DFT results

formula  space group  case  functional  remark  net magnetic moment μ [μB per atom]  experiment
Co₂Fe₂Ge  R3̄m  (0001) facet, 8.2 Å film  r2SCAN  -  1.72  -
Sc4FeCo3  -  (100) film, about 9 Å thick ({110} on the underlying cubic axes)  HSE06  doubtful  0.32  -
Fe₃Pt  I4/mmm  -  HSE06  doubtful: the run may have ended in a false, metastable or unconverged electronic or spin state  2.39  Fe0.75Pt0.25 (Pm-3m): saturation moment per atom 2.15 μB
Al₂IrV  Fm3̄m  (110) facet, 6.4 Å film  PBEsol  -  0.59  -